First-principles data

(010) GeSiN₂O surface [Cm], film 4.5 angstroms in thickness by r2SCAN -> valence band maximum below the vacuum level 6.54 eV
HfPtS4, sheet by PBEsol -> valence band maximum below the vacuum level 6.06 eV
(11-20) ordered Ga₀.₅Al₀.₅P surface [P3m1], film 3.8 angstroms in thickness by HSE06+D3(BJ) -> valence band maximum below the vacuum level 6.38 eV
Si5C [I-4m2], (100) surface, 7.1 Å film, hydrogen-capped by LDA -> valence band maximum below the vacuum level 4.07 eV
ZnTe (zinc telluride), (10-10) film, ca. 11 Å thick, outermost tellurium exchanged for sulfur by HSE06@PBE -> valence band maximum below the vacuum level 5.93 eV
(10-10) wurtzite magnesium oxide surface, film 5.7 angstroms in thickness by HSE06 -> valence band maximum below the vacuum level 6.67 eV [experimental value: MgO (Fm-3m): ionisation energy 6.7 eV (MIES)]
CsRbI2 [R-3m], (11-20) surface, 13.5 Å film by revPBE -> valence band maximum below the vacuum level 4.67 eV
(10-10) wurtzite cadmium selenide surface [P6₃mc], film 3.8 angstroms in thickness by MS2 -> valence band maximum below the vacuum level 5.71 eV [experimental value: CdSe (P63mc): ionisation energy 6.62 eV (photoemission)]
HfGeO₄ (hafnium germanate) [I-4m2], (100) facet, film 7.7 angstroms in thickness by PBE -> valence band maximum below the vacuum level 6.66 eV
HgTe [F-43m], (110) surface, 9.4 Å film by optB88-vdW -> valence band maximum below the vacuum level 5.19 eV [experimental value: HgTe (F-43m): ionisation energy 5.5 eV (photoelectric threshold)]
(110) chalcopyrite cadmium germanium arsenide surface [I-42d], film 6.4 angstroms in thickness by HSE06 -> valence band maximum below the vacuum level 5.55 eV
WS₂ (tungsten disulfide) [P6₃/mmc], sheet, 4-layer-thick film by PBE+SOC -> valence band maximum below the vacuum level 5.09 eV [experimental value: WS2 (R3m): ionisation energy 5.74 eV (film, 1 layer)]
Al2PAs [R3m], (11-20) surface, 9.9 Å film by RPBE -> valence band maximum below the vacuum level 5.42 eV
(10-10) w-indium nitride surface, film 6.2 angstroms in thickness by PBEsol -> valence band maximum below the vacuum level 5.37 eV
Ge₄NF₄Cl [Cm], sheet, 2-layer-thick film by rVV10 (remark: doubtful) -> valence band maximum below the vacuum level 4.03 eV
SiGe [Iba2], (100) surface, 6.8 Å film, hydrogen-capped by PBEsol -> valence band maximum below the vacuum level 4.20 eV